In experiments on GaP (F-43m), the electron mobility is 160 cm²/(V s) (zincblende, 300 K, drift mobility) and the hole mobility is 150 cm²/(V s) (zincblende, 300 K). With PBEsol on HSE06 bands + spin-orbit coupling, we obtain for gallium phosphide an electron mobility at 300 K (mean over directions) of 278.6 cm²/(V s), an electron mobility at 300 K (in the strained plane, on average) of 278.6 cm²/(V s), an electron mobility at 300 K (normal to the strained plane) of 278.6 cm²/(V s), a hole mobility at 300 K (mean over directions) of 237.0 cm²/(V s), a hole mobility at 300 K (in the strained plane, on average) of 237.0 cm²/(V s) and a hole mobility at 300 K (normal to the strained plane) of 237.0 cm²/(V s).

Measurements on TaC (Fm-3m) find a resistivity of 25 μΩ cm (295 K, handbook value). With PBEsol, we obtain for rocksalt tantalum carbide a phonon-limited resistivity at 300 K of 15.0 μΩ cm.

Measurements on TiB2 (P6/mmm) find a shear modulus of 263 GPa (isotropic average), a Young's modulus of 560 GPa (hexagonal), a C11 of 690 GPa (hexagonal, single crystal, 298 K), a C12 of 48 GPa (single crystal, dynamic resonance) and a C13 of 95.25 GPa (single crystal, 300 K). With PBEsol, we obtain for AlB2-type titanium diboride a density of states within about 0.2 eV of the Fermi level of 0.125 states/eV per atom, a shear modulus (Hill average) of 269.7 GPa, a Young's modulus (Hill average) of 604.6 GPa, an elastic constant C11 of 675.7 GPa, an elastic constant C12 of 71.31 GPa and an elastic constant C13 of 111.3 GPa.

Calculations on YScSb2 in P4/mmm with PET-OMAD-S (machine-learned potential) yield a volume of 26.7 Å³ per atom.

Calculations on ordered Cd0.5Zn0.5Se in R3m with LDA yield a volume of 24.2 Å³ per atom.

With PBEsol, we obtain for B2PSb in R3m (ε_[0001] = +1.5%, uniaxial) a bulk modulus of 123 GPa.

With optB88-vdW, we obtain for LaGa2 intermetallic in P6/mmm a density of states within about 0.2 eV of the Fermi level of 0.554 states/eV per atom and a mean Fermi velocity of 4.457 10⁵ m/s.

Calculations on InBNSb in R3m with LDA yield a volume of 16.5 Å³ per atom.

Calculations on GaBPSb in P3m1 with PBEsol yield a formation energy of -0.02 eV per atom.

With PBEsol, we obtain for B2NP in P-4m2 a calculated band gap of 0.29 eV.

Calculations on chalcopyrite copper aluminum disulfide with PBEsol yield a formation energy of -0.84 eV per atom.

Measurements on ScNiSb (F-43m) find a = 6.065 Å (MgAgAs type (half-Heusler)). Calculations on half-Heusler ScNiSb in F-43m with PBEsol yield a lattice constant a of 6.036 Å, a density of 6.809 g/cm³, a mean distance to the nearest neighbour of 2.614 Å, a shortest distance from Ni to its first shell of neighbours of 2.614 Å and a longest distance from Ni to its first shell of neighbours of 2.614 Å.

Calculations on NbW2CN2 in P3m1 with r2SCAN yield a volume of 10.5 Å³ per atom.

Calculations on ZrSiC2 in R3m with PBE yield a lowest optical phonon at the zone centre (negative if imaginary) of 136.2 cm⁻¹.

With r2SCAN, we obtain for TiTaNbC3 (titanium tantalum niobium carbide) in I4mm a density of states within about 0.2 eV of the Fermi level of 0.315 states/eV per atom.

Calculations on ordered Hf0.75Zr0.25N in P-6m2 with optB88-vdW yield a formation energy of -1.94 eV per atom.

Calculations on Mg4PbGe (magnesium lead germanide) in P4/mmm with PET-OMAD-S (machine-learned potential) yield a transverse speed of sound in a polycrystal of 2.616 km/s and an elastic Debye temperature of 298.9 K.

Experiment gives unstrained ZnO (P63mc) a Young's modulus of 123 GPa and a Poisson's ratio of 0.345 (isotropic average of measured elastic constants). Experiment gives unstrained ZnO (zincite, P63mc) a shear modulus of 44.2 GPa (polycrystal, 298 K, 99% dense, ultrasonic interferometry). With PBEsol, we obtain for B3 zinc oxide (+1.5% (001) biaxial strain) a shear modulus (Hill average) of 39.32 GPa, a Young's modulus (Hill average) of 108.0 GPa, an energy relative to the unstrained cell of 1.284 meV/atom, a mean in-plane stress, positive in tension of 1.414 GPa and a Poisson's ratio (Hill average) of 0.374.

With r2SCAN, we obtain for rhombohedral Sb in R-3m (at 2 GPa) a Drude plasma energy (mean over directions) of 2.956 eV, a Drude plasma energy (in the basal plane) of 3.354 eV, a Drude plasma energy (along c) of 1.927 eV, a resistivity times mean free path, ρλ (mean over directions) of 61.16 10⁻¹⁶ Ω m², a resistivity times mean free path, ρλ (in the basal plane) of 48.70 10⁻¹⁶ Ω m² and a resistivity times mean free path, ρλ (along c) of 125.3 10⁻¹⁶ Ω m².

As measured, Cu2O (Pn-3m) has an optical gap of 2.0 eV (cuprite, cubic Pn-3m, single crystal, 300 K, Cu K-edge RIXS). Calculations on cuprite copper(I) oxide with GW (G0W0@LDA) yield a calculated band gap of 1.40 eV.

Experiment gives Na2S (Fm-3m) a C11 of 81.4 GPa (antifluorite), a C12 of 33.4 GPa (antifluorite) and a C44 of 21.3 GPa (antifluorite). With PBEsol, we obtain for cubic sodium sulphide a shear modulus (Hill average) of 18.30 GPa, a Young's modulus (Hill average) of 45.49 GPa, an elastic constant C11 of 55.42 GPa, an elastic constant C12 of 16.58 GPa and an elastic constant C44 of 17.58 GPa.

Calculations on ordered K0.25Li0.75I in Pm-3m with HSE06@PBE yield a calculated band gap of 4.61 eV.

With PBEsol, we obtain for Ag3Ga intermetallic in P-3m1 a volume of 16.5 Å³ per atom.

In the lab, LiTaO3 (trigonal, R3c) shows a bulk modulus of 126.36 GPa (298 K, adiabatic, Hill average of single-crystal elastic constants). Calculations on lithium tantalate in P6_322 with PBEsol yield a bulk modulus of 192 GPa.

Experimentally, GeO2 (rutile, P42/mnm) at ambient pressure has a Debye temperature of 773.3 K (293 K, from elastic constants, Hill average of single-crystal elastic constants, ultrasonic pulse). Calculations on rutile germania (under 3 GPa pressure) with PBEsol yield an elastic Debye temperature of 728.7 K.

Experimentally, SrO (Fm-3m) has a volume of 14.99 Å³/atom (diffraction). With PBEsol+D3, we obtain for rocksalt strontium oxide a volume of 16.6 Å³ per atom.

Calculations on GaAl2N3 in I-4m2 with PBEsol yield a formation energy of -1.18 eV per atom.

Calculations on ordered RuGe0.5Si0.5 in P4/mmm with PBEsol yield a lowest optical phonon at the zone centre (negative if imaginary) of 118.5 cm⁻¹, a resistivity from phonons at 300 K (in the basal plane) of 4.580 μΩ cm, a resistivity from phonons at 300 K (along c) of 5.923 μΩ cm, an electron-phonon coupling constant λ of 0.164 and an electrons' mean free path at 300 K of 33.79 nm.

Calculations on TiTaRu2 in P-6m2 with PBEsol yield a resistivity times mean free path, ρλ (in the basal plane) of 7.160 10⁻¹⁶ Ω m² and a resistivity times mean free path, ρλ (along c) of 12.04 10⁻¹⁶ Ω m².

With HSE06, we obtain for ordered AlP0.5As0.5 in P3m1 (+1.2% (11-20) biaxial strain) a calculated band gap of 2.29 eV.

Experimentally, AlP (F-43m) has an electron mobility of 80 cm²/(V s) (zincblende, 300 K, intrinsic). Calculations on cubic aluminum phosphide with PBEsol on HSE06 bands + spin-orbit coupling yield an electron mobility at 300 K (mean over directions) of 522.4 cm²/(V s) and a hole mobility at 300 K (mean over directions) of 96.59 cm²/(V s).

With r2SCAN, we obtain for TiRuAl2 in F-43m a hole mass (harmonic mean over directions) of 0.594 m_e.